1. orthorhombic Mg2PdO4 in Cmmm: RS-DDH computed smallest direct gap 3.930 eV
2. rutile SnO2 in P42/mnm, -2.25% biaxial strain in the (100) plane, other dimensions held: HSEsol computed band gap 3.39 eV; vs observed: unstrained SnO2 (P42/mnm): band gap 3.6 eV (bulk)
3. LiNbO3-type ZnTiO3 in R3c, +1.2% uniaxial strain along [0001]: DFT-HSE06 computed band gap 4.61 eV; vs observed: unstrained ZnTiO3 (R-3): band gap 3.1 eV
4. HfZrTiSiS8 in I-4: MACE-MPA-0+D3(BJ) (machine-learned potential) volume 18.7 Å³/atom
5. W2AgTe4 in P3m1, on the lattice of Nb2AgTe4: DFT-HSE06 computed band gap 0.00 eV
6. rhombohedral Sb2Te3 in R-3c, -1% uniaxial strain along [1-100]: r2SCANh volume 39.8 Å³/atom; vs observed: unstrained Sb2Te3 (R-3m): volume 31.24 Å³/atom (diffraction)
7. trigonal Cd3Zn5S4Se4 in P3m1, at 6 GPa: DFT-r2SCAN mean electron mass 0.17 m_e
8. Cs2N3I in P4/mbm, on the lattice of Cs2N3Br: TASK mean electron mass 0.84 m_e